## VSn3Se8 in P-3m1
rev-vdW-DF2 results
cell length a: 3.788 Å
lattice parameter c: 23.83 Å
ρ_calc: 5.826 g/cm³
nearest-neighbor distance averaged over all atoms: 2.687 Å
d_min(Sn–first shell): 2.725 Å
maximum first-shell Sn–neighbour separation r_max: 2.727 Å

## mu-Nb7Ni6, at 5 GPa
r²SCAN results
cell length a: 4.864 Å
lattice parameter c: 26.59 Å
ρ_calc: 9.166 g/cm³
nearest-neighbor distance averaged over all atoms: 2.535 Å
d_min(Ni–first shell): 2.388 Å
maximum first-shell Ni–neighbour separation r_max: 2.977 Å

## MnCoNi6 in Pmm2
PBEsol results
cell length a: 4.009 Å
cell parameter along the b axis: 4.934 Å
lattice parameter c: 4.289 Å
ρ_calc: 9.122 g/cm³
nearest-neighbor distance averaged over all atoms: 2.438 Å

## InBiV2O8 in I-4
HSE06 results
cell length a: 5.002 Å
lattice parameter c: 11.32 Å
ρ_calc: 6.494 g/cm³
nearest-neighbor distance averaged over all atoms: 1.819 Å

## Ru2B3 in P6_3/mmc, at 5 GPa
r²SCAN results
cell length a: 2.892 Å
lattice parameter c: 12.73 Å
ρ_calc: 8.448 g/cm³
nearest-neighbor distance averaged over all atoms: 2.042 Å
d_min(Ru–first shell): 2.173 Å
maximum first-shell Ru–neighbour separation r_max: 2.179 Å
experiment: Ru2B3 (P63/mmc) at ambient pressure: a = 2.905, c = 12.816 Å (neutron powder diffraction); Ru2B3 (hexagonal, P63/mmc) at ambient pressure: density 8.32 g/cm³ (theoretical density from lattice)

## RbGeBi in P6_3mc
r²SCAN results
cell length a: 4.314 Å
lattice parameter c: 13.53 Å
ρ_calc: 5.591 g/cm³
nearest-neighbor distance averaged over all atoms: 3.081 Å

## Bi6O8S in R-3, at 5 GPa
PBEsol results
cell length a: 6.574 Å
lattice parameter c: 19.16 Å
ρ_calc: 9.823 g/cm³
nearest-neighbor distance averaged over all atoms: 2.225 Å
d_min(Bi–first shell): 2.151 Å
volumetric strain: -8.405 %

## La9Co2NiBi3 in P-3m1, -1.2% uniaxial deformation along [1-100]
r²SCAN results
cell length a: 7.506 Å
lattice parameter c: 9.295 Å
ρ_calc: 7.452 g/cm³
nearest-neighbor distance averaged over all atoms: 2.867 Å
d_min(Co–first shell): 2.602 Å
maximum first-shell Co–neighbour separation r_max: 2.677 Å

## alpha-niobium dioxide in I4_1/a
r²SCAN results
cell length a: 13.72 Å
lattice parameter c: 5.992 Å
ρ_calc: 5.881 g/cm³
nearest-neighbor distance averaged over all atoms: 1.954 Å
experiment: a = 13.71, c = 5.985 Å (tetragonal, distorted rutile superstructure, X-ray diffraction), density 5.9 g/cm³ (single crystal, 293 K)

## Ga3BP4 in I-42m, at 6 GPa
r²SCAN results
cell length a: 5.135 Å
lattice parameter c: 20.44 Å
ρ_calc: 4.237 g/cm³
nearest-neighbor distance averaged over all atoms: 2.110 Å
d_min(P–first shell): 1.986 Å
maximum first-shell P–neighbour separation r_max: 2.005 Å

## SnGe5Pb2 in Pmm2, -2.25% uniaxial strain along [001]
r²SCAN results
cell length a: 4.297 Å
cell parameter along the b axis: 8.733 Å
lattice parameter c: 6.059 Å
ρ_calc: 6.546 g/cm³
nearest-neighbor distance averaged over all atoms: 2.570 Å
d_min(Pb–first shell): 2.697 Å

## ordered In0.6Al0.4P in C2/m
r²SCAN results
cell length a: 12.54 Å
cell parameter along the b axis: 3.743 Å
lattice parameter c: 9.280 Å
ρ_calc: 4.869 g/cm³
nearest-neighbor distance averaged over all atoms: 2.591 Å
lattice parameter β (conventional cell): 120.0 °

## C10H6N2Se2 in P-1
r²SCAN+D3(BJ) results
remark: doubtful: two programs disagree under rVV10
cell length a: 7.791 Å

## PbCd2STe2 in Imm2, +1% isotropic strain within the (001) plane
HSE06 results
cell length a: 4.534 Å
cell parameter along the b axis: 4.811 Å
lattice parameter c: 19.54 Å
ρ_calc: 5.605 g/cm³
nearest-neighbor distance averaged over all atoms: 2.766 Å
d_min(Te–first shell): 2.823 Å

## ordered Ta0.25Nb0.75O2F in Pmm2
HSE06 results
cell length a: 5.612 Å
cell parameter along the b axis: 7.619 Å
lattice parameter c: 5.632 Å
ρ_calc: 4.576 g/cm³
nearest-neighbor distance averaged over all atoms: 1.931 Å

## Li2CdSiS2Se2 in Cc, +1.5% isotropic strain within the (001) plane
r²SCAN results
cell length a: 11.41 Å
cell parameter along the b axis: 8.057 Å
lattice parameter c: 7.869 Å
ρ_calc: 3.458 g/cm³
nearest-neighbor distance averaged over all atoms: 2.305 Å
d_min(Li–first shell): 2.405 Å